Computed values

KCuMgTe2 (potassium copper magnesium telluride) (space group P3m1) was studied in r2SCAN, where its average volume per atom equals 30.1 Å^3/atom. CuTa2GeSi2As (space group P4/nmm) was studied in r2SCAN, where its average volume per atom equals 15.2 Å^3/atom. AgSb2O6 (space group Imma) was studied in r2SCAN, where its compression modulus equals 120 GPa. Na2MgO2 (sodium magnesium oxide) (space group Immm) was studied in r2SCAN, where its compression modulus equals 64 GPa. Within r2SCAN, Hf3Mo2Si3 (hafnium molybdenum silicide) (space group P63/mcm) is found to have a compression modulus of 186 GPa. Sn3Se4S (space group C2/m) (nonmagnetic calculation) was studied in r2SCAN+rVV10, where its average volume per atom equals 32.4 Å^3/atom. CdTe2 (cadmium telluride) (space group Pa-3) was studied in r2SCAN+rVV10, where its ΔE_f equals -0.30 eV per atom. Al2MgO4 spinel (space group Fd-3m) was studied in r2SCAN, where its ΔE_f equals -3.25 eV per atom. Measurements on Al2MgO4 (Fd-3m) find a formation enthalpy of -552.8 kcal/mol (spinel, 298 K). Na2ZnTiO4 (sodium zinc titanium oxide) (space group Pc) was studied in r2SCAN, where its theoretical bandgap energy equals 4.09 eV. Sr4PtO6 (strontium platinum oxide) (space group Cmce) was studied in r2SCAN, where its average volume per atom equals 15.0 Å^3/atom. When Sr4PtO6 (R-3c) is measured, the volume is 14.81 Å³/atom (diffraction). Within r2SCAN, the (10-10) surface of Mg2RhTe3 (space group P63/mmc) is found to have a work function of 4.73 eV. zinc blende MgS (face: (1 1 0)) was studied in r2SCAN+rVV10, where its surface energy of the most stable (110) termination equals 0.77 J/m^2. Ta9S (tantalum sulfide) (space group P4/nmm) was studied in r2SCAN+D4, where its interlayer slip barrier per unit area equals 12.22 meV/Å^2 and its energy barrier for interlayer sliding at the more resistant gap if two exist equals 12.22 meV/Å^2. Within r2SCAN, YGa3 intermetallic (space group Pm-3m) is found to have a ΔE_f of -0.54 eV per atom. Within r2SCAN, the (01-13) surface of MgTiTa2N4 (space group P-3m1) is found to have a work function of 3.34 eV. Within r2SCAN, a (011) slab of Ca2RhNbO6 (calcium rhodium niobium oxide) (space group P21/c) is found to have a specific surface energy of 1.60 J/m^2. Within r2SCAN, FePtGa (space group P63/mmc) is found to have a ΔE_f of -0.39 eV per atom. Sc3Ir4Hg2 intermetallic (space group I4/mmm) was studied in r2SCAN, where its volumetric mass density equals 13.79 g/cm^3, its energy relative to the most stable decomposition products equals 173 meV atom⁻¹, its E_coh per atom equals 5.22 eV per atom and its density of states at the Fermi energy equals 0.31 per eV per atom. Na4P2Se6 (space group C2/m) was studied in HSE06, where its theoretical smallest direct band-gap energy E_g,dir equals 3.03 eV and its theoretical band gap including spin-orbit coupling equals 2.73 eV. Within r2SCAN, MgHfPtZn intermetallic (space group F-43m) is found to have an average volume per atom of 16.4 Å^3/atom. Within PBEsol, Mo5N8 (molybdenum nitride) (space group Cmcm) is found to have a net magnetic moment μ of 0.00 μ_B/atom. Within r2SCAN, BaCuSi (barium copper silicide) (space group Pnma) is found to have a density of states at the Fermi energy of 0.495 per eV per atom. A (20-21) slab of NaPd5 intermetallic (space group P6/mmm) was studied in r2SCAN, where its work function equals 4.41 eV. ilmenite-type ZnGeO3 was studied in r2SCAN+U, scaled to measurement, where its Mn²⁺ emission energy (r2SCAN+U) equals 1.91 eV.